Computed values

| formula | symmetry | system | theory | remark | result | lab value |
|---|---|---|---|---|---|---|
| CaYIr4 | F-43m | temperature: 300 | PET-OMAD, anharmonic (SCPH), static frequency at 300 K (on a structure that the potential relaxed and DFT didn't) | - | static frequency of the lowest optical mode at Γ at 300 K by SCPH in a learned potential 77 cm⁻¹ | - |
| RuRhSb2 | P21/m, monoclinic | element: Sb | r2SCAN+rVV10, harmonic | - | root-mean-square displacement of Sb along one axis at 298 K by r2SCAN with dispersion forces 0.064 Å | - |
| Li2Be3Si | P312 | - | r2SCAN meta-GGA | - | energy of formation -0.02 eV per atom | - |
| Y3Ag3Sb4 | I-43d, cubic | - | r2SCAN meta-GGA | - | energy of formation -0.72 eV per atom | - |
| Li5Ca | P6/mmm | - | r2SCAN meta-GGA | - | energy of formation 0.02 eV per atom | - |
| SrAlTcO6 | P312, trigonal | - | r2SCAN meta-GGA | - | static permittivity 21.8 | - |
| K6HgSe4 | P63mc, hexagonal | - | r2SCAN+rVV10 | without LO-TO splitting | top optical phonon 169 cm⁻¹ | - |
| Zn2BeH2F4 | C2, monoclinic | - | r2SCAN meta-GGA | - | energy of formation -1.98 eV per atom | - |
| LaPt2Si2 | P4/nmm | - | r2SCAN meta-GGA | - | energy of formation -1.19 eV per atom | - |
| Ti2NS2I | P21/m, monoclinic | - | optB86b-vdW | - | energy of formation -1.26 eV per atom | - |
| Lu3GaZr2F20 | C2/c | - | r2SCAN meta-GGA | - | electronic permittivity 2.21; lowest optical vibration at Γ 43 cm⁻¹; highest vibration at Γ, with the longitudinal shift 666 cm⁻¹ | - |
| La2Mg3Al | P63/mmc | - | r2SCAN meta-GGA | - | volume 26.5 Å³ per atom | - |
| double perovskite cesium silver antimony chloride | - | - | HSE06 hybrid DFT | - | volume 31.4 Å³ per atom | volume = 30.32 Å³/atom (213 K, diffraction) |
| CuNbCl6 | R3, rhombohedral | - | r2SCAN with spin-orbit coupling | - | Rashba coefficient of the conduction edge in r2SCAN 0.09 eV Å; share of the conduction edge's spins on one axis in r2SCAN 94 %; overall share of the conduction edge's spins on one axis in r2SCAN 70 %; valley splitting of the valence edge in r2SCAN 0.000 meV | - |
| gallium(III) chloride | C2/m, monoclinic | - | HSE06 hybrid DFT | - | calculated band gap 5.44 eV | - |
| CaTeBrF | P4/nmm, tetragonal | - | r2SCAN+rVV10, for the best-conducting or the mean polarisation | - | photon energy at which transitions between bands give an ε2 of 1 for the best-conducting or the mean polarisation 1.29 eV | - |
| CaLaBe2Si2 | P-3m1, trigonal | - | DFT (PBEsol) | - | logarithmic mean energy of the phonons that couple 22.2 meV; London penetration depth without defects 81 nm; coherence length without defects 1847 nm; product of λ and the phonons' mean square energy 343 meV² | - |
| Cu2GaAlSe4 | I-4 | - | r2SCAN meta-GGA | - | volume 21.7 Å³ per atom | - |
| LiTaOF4 | Cc | - | r2SCAN meta-GGA | - | net moment 0.00 μB per atom | - |
| Cd6In5 | P4/mmm, tetragonal | - | r2SCAN meta-GGA | - | density 7.66 g/cm³; cohesive energy 1.63 eV/atom; states at Fermi level 0.32 per eV per atom | - |
| Na2LiAlF6 | Fm-3m, cubic | - | HSE06 hybrid DFT | - | calculated least direct gap 9.22 eV | - |
| SnICl | Pmn21, orthorhombic | - | r2SCAN+rVV10 | without LO-TO splitting | top optical phonon 241 cm⁻¹ | - |
| YSn | P63/mmc | - | a learned potential, at 300 K with vibrations, on a structure that the potential relaxed and DFT didn't | - | volume at 300 K with vibrations by a learned potential 29.73 Å³ per atom | - |
| CaY2SbPo2 | P-3m1, trigonal | - | linear response in PBEsol | - | electron-phonon coupling λ 0.18 | - |